Simulation summary

compound	symmetry	system	theory	remark	result	measured
In₃GaAl₂Sb₆	Cm, No. 8	neutral Sb monovacancy (VSb) (site 6 of 6), 36-atom host supercell	GGA-PBEsol	-	mean outward shift of the defect site's first shell of neighbours -0.697 Å; largest shift of a host atom 2.862 Å	-
ordered CsGeCl₁.₅Br₁.₅	Cm, No. 8	-	PET-OMat-S+D3(BJ) (machine-learned potential)	-	volume 33.6 Å³ per atom	-
MnCo4Ni3	P-4m2	neutral Mn vacancy, 32-atom cell	GGA-PBEsol	-	mean outward shift of the defect site's first shell of neighbours -0.048 Å; largest shift of a host atom 0.088 Å	-
BeSiCO	Pmm2, No. 25	P at the C position (PC), 1 out of 8	GGA-PBEsol	-	computed widest gap near the Fermi level 0.249 eV; computed gap between filled and empty levels 0.000 eV	-
MoIr	R-3m	(10-10) surface, 6.3 Å film	revPBE	doubtful: it includes the strain energy of another functional's geometry	surface energy 2.81 J/m²	-
Ta₂Mo	Fmmm, No. 69	-	r²SCAN	-	lattice constant a 3.224 Å; lattice constant b 4.743 Å; lattice constant c 13.51 Å; density 14.72 g/cm³; mean distance to the nearest neighbour 2.718 Å; mean distance from Ta to its 8 nearest neighbours 2.831 Å	-
Ti₅NiBPbSi	Pm, No. 6	-	MACE-MPA-0 (machine-learned potential)	-	bulk modulus 134 GPa	-
ordered In₀.₇₅Ga₀.₂₅N	R3m, No. 160	(11-20)-oriented surface, 8.6 Å thick film	PBE0	-	electron affinity 4.13 eV	-
TiSnS₄	Imma, No. 74	(1 1 0)-oriented surface, 7.5 Å thick film	PET-OMat-S+D3(BJ) (machine-learned potential)	-	surface energy 0.55 J/m²	-
PdNiSi₂	Pmn2₁, No. 31	neutral Si monovacancy (VSi) (site 2 of 2), 32-atom supercell, elemental reference states	MACE-MPA-0 (machine-learned potential)	-	formation energy 1.39 eV	-
Mo₂NiB₂ (molybdenum nickel boride)	Immm, No. 71	(0 1 0)-oriented surface, 6.7 Å thick film	DFT-LDA	-	work function 5.37 eV	-
TiBrCl	P4/nmm, No. 129	-	vdW-DF-C09	doubtful	mean electron effective mass 0.72 electron masses	-
HfSnO₄	Cmmm, No. 65	neutral Li in an interstitial position (Liᵢ), 24-atom supercell, elemental reference states	GGA-PBE	-	formation energy -0.23 eV	-
ordered In₀.₅Al₀.₅As₀.₇₅Sb₀.₂₅	Pmm2, No. 25	-	HSE06+D3(BJ)	-	computed band gap 1.26 eV	-
Ti₂NbCN₂	Immm, No. 71	(0 0 1)-oriented surface, 18.3 Å thick film	GGA-PBEsol	-	work function 3.29 eV	-
FeTi2S4	C2/m	(001) surface, 5.1 Å film	GGA-PBEsol	-	surface energy 1.64 J/m²	-
zinc-blende GaAs	F-43m	(110) surface, 22.4 Å film	GGA-PBE	-	surface energy 0.57 J/m²	surface energy 0.86 J/m² (zinc-blende, (110) face)
YSb (yttrium antimonide)	Immm, No. 71	-	GGA-PBE	-	volume 29.9 Å³ per atom	YSb (Fm-3m): volume 29.28 Å³/atom (diffraction)
wurtzite boron phosphide	-	(10-10)-oriented surface, 13.8 Å thick film	PBE+D3(BJ)	-	electron affinity 4.47 eV	-
Ca₈Bi₄SO	Cmmm, No. 65	-	PBEsol+D3(BJ)	-	mean electron effective mass 0.20 electron masses	-
ZnIn₂S₄ (zinc indium sulfide)	P6₃mc, No. 186	two-dimensional structure, number of layers: 1	r2SCAN+D3(BJ)	doubtful	work function 6.65 eV	-
AuAlSe₂	Pmn2₁, No. 31	-	PET-MAD-S 1.6+D3(BJ) (machine-learned potential)	doubtful: it relaxed to a cell whose proportions differ from the given one's by over 8%	volume 24.0 Å³ per atom	-
ordered Ga₀.₂₅Al₀.₇₅As	Cm, No. 8	(0 1 0)-oriented surface, 4.0 Å thick film	DFT-LDA	-	computed band gap 1.89 eV	bulk Ga0.25Al0.75As (alloy, F-43m): band gap 2.0 eV (300 K, indirect, Schottky barrier photoresponse)
Zr₂CN	P4/nmm, No. 129	(1 0 0)-oriented surface, 6.5 Å thick film	GGA-PBEsol	-	work function 3.09 eV	-
wurtzite ZnSe	P63mc	neutral Li interstitial, 36-atom cell, Se-rich	GGA-PBE	doubtful	formation energy 0.47 eV	-
RuCoNi	P2₁/m, No. 11	-	GGA-PBEsol	-	shortest distance between two atoms 2.469 Å	-
Zn₃SSe₂	P3m1, No. 156	(11-20)-oriented surface, 8.0 Å thick film	HSE06@PBE	-	electron affinity 3.56 eV	-
HfVGe	-	(001) film, about 7 Å thick (on the ordered crystal's own axes)	MS2	-	work function 3.26 eV	-
Zn₃GeO₄	R3m, No. 160	neutral Li in an interstitial position (Liᵢ), 32-atom host supercell	rev-vdW-DF2	doubtful: the cells may differ in a second way, such as a distortion that only some of them made, so their differences needn't come from the stated change	largest shift of a host atom 1.377 Å	-
SbAsO₄	-	two-dimensional structure	GGA-PBEsol	-	electron affinity 3.23 eV	-
WSTe	R3m	sheet, 1 layer	optB86b-vdW	doubtful	electron affinity 4.59 eV	-
AlGaMgO₄	R3m, No. 160	-	HSE06+D3(BJ)	-	computed widest gap near the Fermi level 4.435 eV; computed gap between filled and empty levels 4.435 eV	-